crystal, space group, case, method, remark, result, lab value
InAlCa, Imma, "(1,1) superlattice", PET-OMat-S (machine-learned potential), -, shear modulus (Hill average) 27.15 GPa; Young's modulus (Hill average) 66.68 GPa; highest zone-centre vibration of the computed cell 273.8 cm⁻¹; Poisson's ratio (Hill average) 0.228; longitudinal speed of sound in a polycrystal 4.329 km/s; transverse speed of sound in a polycrystal 2.569 km/s, -
2H-tungsten diselenide, -, -, PBE+D3(BJ), -, volume 20 Å³ per atom, volume = 20.15 Å³/atom (diffraction)
As2SSeI2, Pmn21, -, mBJ, -, hole mass (harmonic mean over directions) 0.702 m_e, -
In2Li4SbAs, P4/mmm, "(1,1) superlattice", DFT (PBEsol), -, density 5.075 g/cm³; mean distance to the nearest neighbour 2.859 Å; lattice constant a 4.597 Å; lattice constant c 7.032 Å; mean distance from Sb to its 8 nearest neighbours 2.823 Å; mean distance from As to its 8 nearest neighbours 2.823 Å, -
Bi2SeTe2, -, "two-dimensional crystal, parallel bilayer, Te-on-Bi stacking", rev-vdW-DF2, doubtful, ionization potential 5.9 eV, -
Al3Sn, I4/mmm, -, r2SCAN meta-GGA, -, density of states within about 0.4 eV of the Fermi level 0.405 states/eV per atom, -
palladium chloride, C2/c, -, DFT (PBE), doubtful: it includes the strain energy of another functional's geometry, formation energy -0.5 eV per atom, PdCl2 (phase not stated): formation enthalpy = -40.5 kcal/mol (298 K)
Mn2Co2SbAs, P-4m2, 1 + 1 superlattice, DFT (PBE), -, theoretical band gap 0.0 eV, -
NiAuMgZn, P4/mmm, 1 + 1 superlattice, MACE-MPA-0 (machine-learned potential), -, formation energy -0.3 eV per atom, -
Co2IrPdSi4, Pm, "(1,1) superlattice", PET-OMat-S (machine-learned potential), -, shear modulus (Hill average) 80.85 GPa; Young's modulus (Hill average) 210.4 GPa; highest zone-centre vibration of the computed cell 418.0 cm⁻¹; Poisson's ratio (Hill average) 0.301; longitudinal speed of sound in a polycrystal 5.842 km/s; transverse speed of sound in a polycrystal 3.115 km/s, -
SnZrSe2S2, Pm, "(3,3) superlattice", DFT (PBEsol), -, density of states within about 0.4 eV of the Fermi level 0.211 states/eV per atom, -
rutile SnO2, P42/mnm, -, PET-OMat-S (machine-learned potential), -, volume 13 Å³ per atom, volume = 11.92 Å³/atom (diffraction)
ordered Zn0.5Cd0.5Te, P-4m2, -, DFT (PBE), -, theoretical band gap 0.9 eV, -
ZrAsBr, -, "sheet, two layers, parallel, As over As", PBE+D3(BJ), -, theoretical band gap 1.0 eV, -
HfZrMo2N4, P-6m2, 2 + 2 superlattice, DFT (PBE), -, volume 11 Å³ per atom, -
Ni4PtPdCo2, P2/m, "(2,2) superlattice", PET-OMat-S (machine-learned potential), -, formation energy 0.0 eV per atom, -